formula	symmetry	lab value	method	volume [Å3/atom]
V2Mo2H	P-4m2	-	r2SCAN meta-GGA	12.1
Bi2SnZnCs4Te2	P-4m2, no. 115	-	HSE06 hybrid DFT	42.8
InP4N6	C2/m	-	r2SCAN meta-GGA	15.8
Ir2Os2BaB4	P-4, no. 81	-	r2SCAN meta-GGA	13.3
Al2GaAs3	I-4m2, no. 119	-	r2SCAN+rVV10	22.6
HfMgY2O6	P2_1/c, no. 14	-	r2SCAN meta-GGA	12.1
TlPtTiLi	F-43m, no. 216	-	r2SCAN+rVV10	16.1
MgBi2Te4	Fd-3m, no. 227	-	r2SCAN+rVV10	36.1
IrBO3	R-3c, no. 167	-	r2SCAN meta-GGA	9.2
Y3Te2Se	P-3m1, no. 164	-	r2SCAN meta-GGA	27.4
Zn3Si2As6H4	I-42d, no. 122	-	r2SCANh	18.3
Ir5Se8	C2/m, no. 12	-	r2SCAN+rVV10	19.6
In4C6Te5	P3, no. 143	-	r2SCAN+rVV10	24.5
Ga3CaN3	R3m, no. 160	-	r2SCAN meta-GGA	12.7
CoFe2As2P4	P2_1/c, no. 14	-	r2SCAN meta-GGA	13.5
Al3Mg2O6	I-43m, no. 217	-	HSE06 hybrid DFT	13.8
Si2B3O6N	R32, no. 155	-	r2SCAN meta-GGA	11.2
AgGa3	R-3m	-	r2SCAN meta-GGA	17.4
GeBr4	P-43m, no. 215	GeBr4 (P21/c): volume = 34.68 Å³/atom (93 K, diffraction)	r2SCAN+rVV10	34.5
YGdH2O2	P4/nmm, no. 129	-	r2SCAN meta-GGA	12.8
SrGe3Si4	R-3m, no. 166	-	r2SCAN meta-GGA	22.3
V4MnZnK4O14	C2/m, no. 12	-	r2SCAN+U	16.8
TiZrCN	R3m, no. 160	-	r2SCAN meta-GGA	11.2
ZrBaN2	P4/nmm, no. 129	-	B3LYP	18.7